formula; symmetry; case; measured; theory; remark; result
Cu2Co3CaAs3; Cmcm; -; -; r2SCAN+rVV10; -; "largest atomic magnetic moment 1.10 μ_B; magnetization 0.00 T; absolute spin polarisation at the Fermi level 0.0 %"
NiTi3Si3; C2/m; -; -; r2SCAN; -; net magnetic moment μ 0.00 μB/atom
InTlK2I4; Fmmm; -; -; HSE06; -; calculated bandgap energy 3.07 eV
P4S6; P21/m; -; -; HSE06; -; calculated smallest direct band-gap energy Eg,dir 3.00 eV
Heusler Ni2VSn; Fm-3m; -; -; PBEsol; -; ΔHf -0.14 eV/atom
TaLaSiO6; P1; without spin polarization; -; PBE; -; V/N 13.5 Å^3/atom
H4SeO3I2; P1; -; -; r2SCAN+D4; -; ΔHf -0.67 eV/atom
lead zinc tungstate; R-3; -; -; HSE06; -; calculated bandgap energy 3.53 eV
SnAuLa; F-43m; without spin polarization; -; PBE; -; V/N 28.6 Å^3/atom
potassium nonachlorodimolybdate(III); R3; -; K3Mo2Cl9 (P63/m): volume = 25.91 Å³/atom (diffraction); PBE; -; V/N 28.1 Å^3/atom
Au3Na3Sb2; R-3m; -; -; r2SCAN; -; "ρ 7.46 g/cm3; atomization energy per atom 2.76 eV/atom; total density of states (TDOS) at EF 0.01 per eV per atom"
FeMnVGe; F-43m; -; -; r2SCAN; -; ΔHf -0.12 eV/atom
RbK2Ag3Sb2; R-3m; -; -; HSE06; -; net magnetic moment μ 0.00 μB/atom
β-manganese(II) pyrovanadate; -; -; Mn2V2O7 (phase not stated): smallest direct gap = 1.75 eV (film, optical direct transition); r2SCAN+U; -; calculated smallest direct band-gap energy Eg,dir 1.29 eV
Al6Ni5Ti4Li5; R3m; -; -; PBE; -; "ρ 4.33 g/cm3; decomposition energy (negative if stable) 12 meV per atom; atomization energy per atom 4.13 eV/atom; total density of states (TDOS) at EF 0.26 per eV per atom"
BaFeO3; Pnnm; -; BaFeO3 (cubic perovskite, Pm-3m): saturation moment per atom = 0.7 μB (powder, in a saturating field, magnetisation); r2SCAN+U; -; net magnetic moment μ 0.00 μB/atom
beta-titanous chloride; -; -; -; r2SCAN+U+rVV10; -; "largest atomic magnetic moment 0.73 μ_B; magnetization 0.00 T; energy advantage of parallel spin alignment over the best alternative arrangement -187 meV per magnetic atom"
Fe15DyO24; R3m; -; -; r2SCAN+U; -; ΔHf -1.77 eV/atom
TmCsS2; R-3m; -; -; r2SCAN+rVV10; 4f moments left out; net magnetic moment μ 0.00 μB/atom
PdO2H2; C2; -; -; r2SCAN; -; "ρ 5.18 g/cm3; decomposition energy (negative if stable) 52 meV per atom; atomization energy per atom 3.70 eV/atom"
CsNiBr3; P63/mmc; element: Ni; -; r2SCAN+U+V; -; "mean Hubbard parameter U from r2SCAN linear-response calculations 4.36 eV; mean linear-response V (metal–ligand, r2SCAN) -0.19 eV"
Co2LaSbN; Cmcm; -; -; r2SCAN; -; "ρ 8.01 g/cm3; decomposition energy (negative if stable) 74 meV per atom; atomization energy per atom 4.73 eV/atom; total density of states (TDOS) at EF 0.52 per eV per atom"
orthorhombic dicalcium stannide; -; -; band gap = 0.9 eV (PbCl2 type); HISS; -; "calculated HISS band gap 0.50 eV; calculated smallest vertical gap relative to the band gap Eg, both from HISS 0.00 eV"
CrVMoO7; P-1; -; volume = 13.91 Å³/atom (153 K, diffraction); r2SCAN; -; V/N 13.9 Å^3/atom